Computed values

[HSE06] CGe9 (100) (Imm2), 7.7 Å film: IP = 4.8 eV
[MS0] Ge2TaZr2 (P4/mbm), neutral V(Ta) center, 40-atom cell, from the pure elements (remark: doubtful: it includes the strain energy of another functional's geometry): formation energy E_f = 2.4 eV
[mBEEF] RbTlIn2I3Cl (Pm): E_form = -1.0 eV/atom
[r²SCAN+D3(BJ)] Pt3PdSe8 (R-3m): atomic volume = 22 Å3/atom
[r²SCAN] BaGdO2 (R-3m), (11-20) surface, 3.5 Å film: γ_surf = 0.6 J/m2
[r²SCAN] Al2AsBP2 (100) (I-4m2), 9.1 Å film (remark: doubtful: the gap is so narrow that the bands may be crossed or inverted): calculated direct gap E_g,dir = 0.747 eV
[r²SCAN+SOC] Au6Mg2Pd (C2/m), Pb(Mg) center, 1 in 8: DOS near E_F (about ±0.4 eV) = 0.287 states/eV per atom
[GGA-PBEsol] VMnAl2 (F-43m): atomic volume = 13 Å3/atom
[optPBE-vdW] Ta3Nb2CrC6 (P3m1): DOS near E_F (about ±0.4 eV) = 0.399 states/eV per atom, spin polarization near the Fermi level = 12.03 %, largest local magnetic moment (spin contribution) = 1.984 Bohr magnetons
[HSE06] K2CuIrH6 (P-3m1): calculated E_g = 3.2 eV
[GGA-PBEsol] AsGa2N (Cm), neutral V(Ga) center (next to 2 N), 32-atom cell, from the pure elements: formation energy E_f = 1.3 eV
[HSE06] LaPdMnGe2 (I-4m2), (100) surface, 6.4 Å film: calculated E_g = 0.0 eV
[optB88-vdW] α-MoO3 (Pnma), Ge(Mo) center, 25% Ge (remark: doubtful): calculated widest gap in the density of states around E_F = 0.612 eV; vs experimental value: undoped MoO3 (Pnma): band gap = 2.8 eV (powder, diffuse reflectance)
[CHGNet 0.3.0 (machine-learned potential)] O8TiW3 (P2) (remark: doubtful: it relaxed to a cell whose proportions differ from the given one's by over 8%): atomic volume = 12 Å3/atom
[HSE06] Cd2SSe4Zn3 (100) (C2), 9.1 Å film: EA = 4.1 eV
[r²SCAN] BaHf4S8 (R-3m), neutral V(Hf) center (site 2 of 2), 26-atom cell: DOS near E_F (about ±0.4 eV) = 0.355 states/eV per atom
[r²SCAN] AsBiPt (P2_13) (remark: doubtful): R(589 nm) = 59.29 %, n(589 nm) = 4.426, Im(ñ) at 589 nm = 3.748
[PET-OMAD-S (machine-learned potential)] Pt2RhZn4 (I4/mmm) (remark: doubtful: it relaxed to a cell whose proportions differ from the given one's by over 8%): E_form = -0.5 eV/atom
[LDA] CN3Ta4 (11-20) (P-6m2), 7.4 Å film (remark: doubtful: it includes the strain energy of another functional's geometry): γ_surf = 3.4 J/m2
[HSE06] GeSeSnTe (P3m1): calculated widest gap in the density of states around E_F = 0.557 eV, calculated E_gap (HOMO-LUMO) = 0.557 eV
[GGA-PBEsol] CN5O2Rb (P1), Si(N) center (site 4 of 5), 1 in 20 (remark: doubtful: it relaxed to a cell whose proportions differ from the given one's by over 8%): total magnetic moment per cell = 1 Bohr magnetons, largest local magnetic moment (spin contribution) = 0.349 Bohr magnetons
[HSE06] Ca4In2O (001) (I4_1/amd), 13.7 Å film: workfunction = 3.2 eV
[EV93] CoFe3Ni6Pd2 (Pm): DOS near E_F (about ±0.4 eV) = 0.756 states/eV per atom, spin polarization near the Fermi level = -59.41 %, largest local magnetic moment (spin contribution) = 3.024 Bohr magnetons
[HSE06] TiV5W6 (Immm), (001) surface, 19.5 Å film: workfunction = 5.0 eV
[GGA-PBEsol] SeSr3Te2 (001) (Immm), 6.9 Å film: calculated direct gap E_g,dir = 1.050 eV
[GGA-PBEsol] AsFeMn (110) (F-43m), 3.8 Å film (remark: doubtful): total magnetic moment per atom = 0.7 μB/atom
[GGA-PBEsol] YMoN3 (Pmc21): calculated direct gap E_g,dir = 1.462 eV
[HISS] GeNi4Si3 (Pmn2_1): calculated E_g = 0.0 eV
[r²SCAN] HfSi4Ti (Pmma), neutral V(Si) center (site 1 of 4), 48-atom cell, from the pure elements: formation energy E_f = 0.5 eV
[r²SCAN] SrCoSeO6 (P312), neutral Sr interstitial, 27-atom cell: max. displacement of host atoms = 0.390 Å
[r²SCAN] CuNi4Sn (C2/m): shortest nearest-neighbor distance = 2.469 Å
[r²SCAN+SOC] HfPdCu (I4mm), (110) surface, 9.5 Å film (remark: doubtful: it includes the strain energy of another functional's geometry): γ_surf = 1.7 J/m2